Simulation summary

TaNb2W4Cu (R-3m, no. 166)
functional: MACE-MPA-0 (machine-learned potential)
remark: without LO-TO splitting
highest-frequency Γ mode without LO–TO splitting: 219 cm⁻¹

C10H10Cl2CdN6O2 (P-1, no. 2), at 1 GPa
functional: r2SCAN+D3(BJ)
remark: without LO-TO splitting
highest-frequency Γ mode without LO–TO splitting: 3560 cm⁻¹

NbNiPt (Pma2, no. 28)
functional: MACE-MPA-0 (machine-learned potential)
remark: without LO-TO splitting
highest-frequency Γ mode without LO–TO splitting: 324 cm⁻¹

CdCr2TiO6 (R3, no. 146)
functional: GGA-PBEsol
remark: without LO-TO splitting
highest-frequency Γ mode without LO–TO splitting: 624 cm⁻¹

K2FeSe2 (Ibam, no. 72)
functional: PET-OMat-S (machine-learned potential)
remark: without LO-TO splitting
highest-frequency Γ mode without LO–TO splitting: 220 cm⁻¹

Ba3Ni (Cmmm, no. 65)
functional: GGA-PBEsol
remark: without LO-TO splitting
highest-frequency Γ mode without LO–TO splitting: 121 cm⁻¹

CeYAg4In2 (P4/mmm)
functional: MACE-MPA-0 (machine-learned potential)
remark: without LO-TO splitting
highest-frequency Γ mode without LO–TO splitting: 143 cm⁻¹

Hg2BeSeTe2 (P3m1, no. 156)
functional: PET-OMat-S (machine-learned potential)
remark: without LO-TO splitting
highest-frequency Γ mode without LO–TO splitting: 463 cm⁻¹

Mo2S2SeTe (P3m1, no. 156)
functional: rev-vdW-DF2
remark: without LO-TO splitting
highest-frequency Γ mode without LO–TO splitting: 420 cm⁻¹

LaFe2Zn2C (P4/mmm)
functional: GGA-PBEsol
remark: without LO-TO splitting
highest-frequency Γ mode without LO–TO splitting: 533 cm⁻¹

Ti5Co4Al (P4/mmm, no. 123)
functional: GGA-PBEsol
remark: without LO-TO splitting
highest-frequency Γ mode without LO–TO splitting: 322 cm⁻¹

Li2PbSi (F-43m)
functional: PET-OMAD-S (machine-learned potential)
remark: without LO-TO splitting
highest-frequency Γ mode without LO–TO splitting: 247 cm⁻¹

TaMoNiAl9 (R3, no. 146)
functional: PET-OMat-S (machine-learned potential)
remark: without LO-TO splitting
highest-frequency Γ mode without LO–TO splitting: 383 cm⁻¹

SrMgS2O8 (R-3)
functional: SevenNet-l3i5 (machine-learned potential)
remark: without LO-TO splitting
highest-frequency Γ mode without LO–TO splitting: 1106 cm⁻¹

Ru7GeSi6 (P4/mmm, no. 123)
functional: MACE-MPA-0 (machine-learned potential)
remark: without LO-TO splitting
highest-frequency Γ mode without LO–TO splitting: 410 cm⁻¹

MgIr2Sn2 (P-3m1, no. 164)
functional: GGA-PBEsol
remark: without LO-TO splitting
highest-frequency Γ mode without LO–TO splitting: 301 cm⁻¹

Ti3NbCu2 (P4/mmm)
functional: PET-MAD-S 1.6 (machine-learned potential)
remark: without LO-TO splitting
highest-frequency Γ mode without LO–TO splitting: 277 cm⁻¹

Co5Hg (Cmmm, no. 65)
functional: MACE-MPA-0 (machine-learned potential)
remark: without LO-TO splitting
highest-frequency Γ mode without LO–TO splitting: 220 cm⁻¹

K2InH5 (P4/mmm, no. 123)
functional: PET-OMat-S (machine-learned potential)
remark: without LO-TO splitting
highest-frequency Γ mode without LO–TO splitting: 1324 cm⁻¹

Cd3Zn3SSe5 (P3m1, no. 156)
functional: PET-OMat-S+D3(BJ) (machine-learned potential)
remark: without LO-TO splitting
highest-frequency Γ mode without LO–TO splitting: 289 cm⁻¹

C52H32N6 (P-1, no. 2)
functional: rVV10
remark: without LO-TO splitting
highest-frequency Γ mode without LO–TO splitting: 3149 cm⁻¹

ScAl6BAs8 (P3m1, no. 156)
functional: SevenNet-l3i5 (machine-learned potential)
remark: without LO-TO splitting
highest-frequency Γ mode without LO–TO splitting: 599 cm⁻¹

MnIrP (P-62m)
functional: GGA-PBEsol
remark: without LO-TO splitting
highest-frequency Γ mode without LO–TO splitting: 428 cm⁻¹

Ru3Ag2Cu2 (I4mm, no. 107)
functional: SevenNet-0 (machine-learned potential)
remark: without LO-TO splitting
highest-frequency Γ mode without LO–TO splitting: 294 cm⁻¹

KPtH3 (P63/mmc, no. 194)
functional: PET-OMat-S (machine-learned potential)
remark: without LO-TO splitting
highest-frequency Γ mode without LO–TO splitting: 1510 cm⁻¹

Mn2GeSe4 (I-42m, no. 121)
functional: MACE-MPA-0 (machine-learned potential)
remark: without LO-TO splitting
highest-frequency Γ mode without LO–TO splitting: 254 cm⁻¹

In6GaP7 (R3)
functional: GGA-PBEsol
remark: without LO-TO splitting
highest-frequency Γ mode without LO–TO splitting: 347 cm⁻¹

Ni5CoPd3Pt (Pmm2, no. 25)
functional: EAM (force field)
remark: without LO-TO splitting
highest-frequency Γ mode without LO–TO splitting: 271 cm⁻¹

InAl4Sb4As (I-4, no. 82)
functional: GGA-PBEsol
remark: without LO-TO splitting
highest-frequency Γ mode without LO–TO splitting: 324 cm⁻¹

C24Cl16N2 (P21/c, no. 14)
functional: SevenNet-l3i5+D3(BJ) (machine-learned potential)
remark: without LO-TO splitting
highest-frequency Γ mode without LO–TO splitting: 1541 cm⁻¹

Mn5Fe2Pt7 (P4/mmm, no. 123)
functional: PET-OMat-S (machine-learned potential)
remark: not the ground state; without LO-TO splitting
highest-frequency Γ mode without LO–TO splitting: 241 cm⁻¹

C5FeO5 (C2/c, no. 15)
functional: r2SCAN+D3(BJ)
remark: without LO-TO splitting
highest-frequency Γ mode without LO–TO splitting: 2160 cm⁻¹
experiment: highest zone-centre phonon 2116 cm⁻¹ (120 K, Raman spectroscopy)